Calculated properties

Q: What does r²SCAN+rVV10 give for Tl2Cd3Te4 in C2/c?
A: The bulk modulus is 26 GPa.

Q: What does r2SCAN give for TlLuCo2O6 in Pmc21?
A: The bulk modulus is 214 GPa.

Q: What does r2SCAN give for TlAuCl2 in Pa-3?
A: The bulk modulus is 14 GPa.

Task: estimate the r²SCAN+rVV10 result for KB3O5 in P21/c.
Answer: bulk modulus 43 GPa

Task: estimate the r2SCAN result for Ti4TcSi3 in I4/mcm.
Answer: bulk modulus 175 GPa

Q: What does r2SCAN give for LuCuSi in P-6m2?
A: The bulk modulus is 91 GPa.

Task: estimate the PBE result for α-RuP4 in P21/c.
Answer: bulk modulus 149 GPa

Q: What does r2SCAN give for Y2NiAl in Amm2?
A: The bulk modulus is 60 GPa.

Q: What does r2SCAN give for ErNiAl4 in Cmcm?
A: The bulk modulus is 104 GPa.

Task: estimate the r2SCAN result for ThGe in Fm-3m.
Answer: bulk modulus 91 GPa

Q: What does PBE give for TcBe3 in P63/mmc?
A: The bulk modulus is 169 GPa.

Q: What does PBE give for HoAl3 in P63/mmc?
A: The bulk modulus is 74 GPa.

Task: estimate the r2SCAN result for alpha-LaC2.
Answer: bulk modulus 97 GPa
In experiments on it, the bulk modulus is 76.3 GPa (tetragonal CaC2-type, 300 K, synchrotron powder XRD in diamond anvil cell).

Q: What does r²SCAN+rVV10 give for SbO2F in Cmc21?
A: The bulk modulus is 64 GPa.

Q: What does r2SCAN give for YbCuP in I41md?
A: The bulk modulus is 95 GPa.

Task: estimate the PBE result for TmAu3In2 in P-3m1.
Answer: bulk modulus 83 GPa

Task: estimate the r2SCAN result for U2VN4 in I4/mmm.
Answer: bulk modulus 185 GPa

Task: estimate the r²SCAN+rVV10 result for Sc2OTe2 in I4/mmm.
Answer: bulk modulus 35 GPa

Task: estimate the r²SCAN+rVV10 result for Ag2CdSe2 in P-3m1.
Answer: bulk modulus 72 GPa

Q: What does r2SCAN give for K2Li4Te3 in Pnma?
A: The bulk modulus is 21 GPa.

Task: estimate the r2SCAN result for Na2TiWO4 in Pmma.
Answer: bulk modulus 170 GPa

Task: estimate the r2SCAN result for layered LiNbO2.
Answer: bulk modulus 159 GPa

Task: estimate the r2SCAN result for ordered Mg1.5Hg0.5Au in P4/mmm.
Answer: bulk modulus 76 GPa

Q: What does r2SCAN give for CoIrGe2 in P21/m?
A: The bulk modulus is 157 GPa.